Calculated properties

Fe3Ge [Fm-3m] | HSE | electronic density of states near the Fermi level (within about 0.2 eV) 0.711 states/eV per atom | spin polarisation near the Fermi level -68.99 % | largest atomic spin magnetic moment 2.916 μ_B [experimental value: Fe3Ge (Pm-3m): ordered moment = 2.2 μB (for Fe, by magnetisation measurements)]
Ni3C [P6322], (11-20) surface, 11.3 Å film | HISS | electronic density of states near the Fermi level (within about 0.2 eV) 0.347 states/eV per atom
Al<sub>2</sub>Zn<sub>2</sub>Ca [P4/nmm] | HSE (remark: doubtful) | electronic density of states near the Fermi level (within about 0.2 eV) 0.273 states/eV per atom
Au<sub>2</sub>RuY<sub>3</sub> [P4/mmm] | r²SCAN | electronic density of states near the Fermi level (within about 0.2 eV) 0.555 states/eV per atom